Computed values

Compound  Space group  System  Theory  Remark  Result  measured
intermetallic SrAgIn2  R3m  -  r2SCAN+SOC  -  ΔE_f -0.38 eV per atom  -
BiInSb2Se6  Cm  -  r2SCAN+D3(BJ)  -  volume per atom 27.4 Å³ per atom  -
intermetallic ZnAu2Sn  Fm-3m  -  HSE  doubtful: the cell is unstable against strain in DFT  C11 77.99 GPa; C12 92.03 GPa; C44 -35.02 GPa  -
SrMg2O3  Immm  -  r²SCAN  without LO-TO splitting  ω_max(Γ) 564 cm⁻¹  -
ordered BeSn0.5Si0.5As2  I-4  -  HISS  -  theoretical E_g^dir 1.938 eV; hole effective mass (harmonic mean over directions) 0.218 m_e; polycrystalline shear modulus in the Voigt-Reuss-Hill approximation 58.78 GPa; Hill-averaged Young's modulus 141.9 GPa; C11 139.4 GPa; C12 52.00 GPa  -
L21 AlCu2Ti  -  (110) in-plane biaxial strain of +2%  EAM (force field)  -  volume per atom 14.9 Å³ per atom  unstrained AlCu2Ti (Fm-3m): volume 13.66 Å³/atom (diffraction)
ordered Sc0.75Ga0.25N  I4/mmm  -  HSE  -  theoretical E_g^dir 1.622 eV  -
NaLaRuH6 (sodium lanthanum ruthenium hydride)  F-43m  -  GGA-PBEsol  -  volume per atom 10.5 Å³ per atom  -
intermetallic MgYCuZn  F-43m  in the MgScCuZn lattice  r²SCAN  -  mean distance to the closest neighbouring atom 2.788 Å; mean Y-site bond distance (CN = 8) 2.788 Å  -
AsCa2O7V  Cm  uniaxial strain ε = +1% along [100]  r²SCAN  -  E_strain 0.487 meV atom⁻¹; σ (uniaxial, tension positive) 1.084 GPa  -
ordered Ga0.2Al0.8N  R3m  -  PET-OMat-S (machine-learned potential)  -  volume per atom 10.9 Å³ per atom  -
BaSnO2 (barium tin oxide)  Pmmn  -  WC  -  ΔE_f -2.03 eV per atom  -